{"formula": "tetragonal Co2ZrSi2", "sg": "I4/mmm", "case": "Sc replacing Co, substitution level 1/10", "xc": "DFT-PBEsol", "substitution energy [eV]": 1.99}
{"formula": "Mg3Sc4Hf", "sg": "P4/mmm", "case": "(110) surface, 11.4 Å film", "xc": "DFT-PBEsol", "surface energy [J/m²]": 1.24}
{"formula": "chalcostibite CuSbS2", "sg": "Pnma", "case": "Ga replacing Sb, substitution level 1/8", "xc": "hybrid DFT (HSE06)", "calculated widest gap near the Fermi level [eV]": 1.553, "calculated gap between filled and empty levels [eV]": 1.553, "observed": "CuSbS2 (Pnma): optical gap 1.4 eV (taken as an indirect edge, at an unstated temperature, by diffuse reflectance, on a powder)"}
{"formula": "tetragonal YNpSb2", "sg": "P4/mmm", "xc": "DFT-PBEsol", "volume [Å³ per atom]": 28.5}
{"formula": "orthorhombic TaNbWSi6 (100)", "sg": "Fmm2", "case": "6.9 Å thick film", "xc": "hybrid DFT (HSE06)", "density of states within about 0.2 eV of the Fermi level [states/eV per atom]": 0.400}
{"formula": "Ca2Ti2SnO8", "sg": "C2/m", "case": "(110) surface, 15.8 Å film", "xc": "hybrid DFT (HSE06)", "calculated band gap [eV]": 4.66}
{"formula": "Ir3Si", "case": "(101)-cut slab, ~11 Å thick, outermost Ir replaced by Pt", "xc": "DFT-PBEsol", "mean distance to the nearest neighbour [Å]": 2.430, "height between the outermost atoms [Å]": 9.175, "distance from a replaced site to the nearest atom of the rest of the film [Å]": 2.384}
{"formula": "HfZrO", "sg": "P21/c", "case": "Nb substituting for Zr, 1 in 8", "xc": "r2SCAN-L", "density of states within about 0.4 eV of the Fermi level [states/eV per atom]": 0.376}
{"formula": "tetragonal Pb4CdS5", "sg": "I4", "xc": "HISS", "calculated band gap [eV]": 1.69}
{"formula": "monoclinic Sr2Ti3O8", "sg": "C2/m", "case": "Ta replacing Ti (site 2 of 2), substitution level 1/6", "xc": "r2SCAN+D3(BJ)-ATM", "net spin moment of the cell [μB]": 1, "largest spin moment on one atom [μB]": 0.445}
{"formula": "KNaGe2As2", "case": "(11-20)-cut slab, ~8 Å thick, outermost Na replaced by In", "xc": "HSE12s", "calculated band gap [eV]": 0.92}
{"formula": "triclinic Ge5Si2C9", "sg": "P1", "case": "Sn replacing Ge (site 2 of 5), substitution level 1/15", "xc": "DFT-PBEsol", "substitution energy [eV]": 1.22}
{"formula": "Ag4SnSiS2Te4", "sg": "Cm", "xc": "DFT (r2SCAN)", "median energy of the optical transitions [eV]": 3.214, "energy of mixing from Ag2SnSTe2 and Ag2SiSTe2 in the Cmc21 structure [meV/atom]": -4.880}
{"formula": "orthorhombic ZrMoSi", "sg": "Pnma", "xc": "OFR2", "density of states within about 0.4 eV of the Fermi level [states/eV per atom]": 0.470}
{"formula": "monoclinic NbB4", "sg": "C2/m", "xc": "PET-OMat-S (machine-learned potential)", "shear modulus (Hill average) [GPa]": 174.7, "Young's modulus (Hill average) [GPa]": 417.9, "Poisson's ratio (Hill average)": 0.196, "longitudinal speed of sound in a polycrystal [km/s]": 9.708, "transverse speed of sound in a polycrystal [km/s]": 5.969, "elastic Debye temperature [K]": 935.2}
{"formula": "La3TiAl2O9", "sg": "Cmmm", "case": "neutral La vacancy (site 2 of 2), 30-atom cell", "xc": "hybrid DFT (HSE06)", "density of states within about 0.4 eV of the Fermi level [states/eV per atom]": 0.171, "spin polarisation near the Fermi level [%]": -52.88, "net spin moment of the cell [μB]": 1, "largest spin moment on one atom [μB]": 0.212}
{"formula": "rhombohedral NiPSe3", "sg": "R-3", "case": "atomically thin sheet, 1-layer", "xc": "rev-vdW-DF2", "remark": "not the ground state", "work function [eV]": 5.01}
{"formula": "trigonal Mg3Cd2ZnSe6", "sg": "P3m1", "case": "neutral Cd vacancy (site 2 of 2), supercell size: 48 atoms, reference: pure elements", "xc": "SevenNet-0 (machine-learned potential)", "formation energy [eV]": 2.42}
{"formula": "triclinic TaWMo4P6", "sg": "P1", "xc": "DFT (r2SCAN)", "lattice constant a [Å]": 5.627, "lattice constant b [Å]": 5.627, "lattice constant c [Å]": 7.187}
{"formula": "InP", "sg": "P42/mnm", "case": "(100) surface, 10.8 Å film", "xc": "hybrid DFT (HSE06)", "calculated smallest direct gap [eV]": 1.825, "observed": "bulk InP (sphalerite, F-43m): band gap 1.35 eV (at Γ)"}
{"formula": "Ag5F3Br2", "sg": "C2/m", "case": "neutral Ag vacancy (4-fold site), 30-atom cell", "xc": "DFT (r2SCAN)", "mean outward shift of the defect site's first shell of neighbours [Å]": 0.250, "largest shift of a host atom [Å]": 0.383}
{"formula": "orthorhombic GaBiO4 (010)", "sg": "Cmmm", "case": "10.1 Å thick film", "xc": "DFT-PBEsol", "ionization energy [eV]": 7.60}
{"formula": "TiNbWAl", "sg": "F-43m", "case": "(110) surface, 9.0 Å film", "xc": "DFT-PBEsol", "surface energy [J/m²]": 2.33}
{"formula": "monoclinic Cs2BaZnCdS4", "sg": "Cm", "xc": "DFT (r2SCAN)", "remark": "doubtful", "hole mass (harmonic mean over directions) [m_e]": 1.127}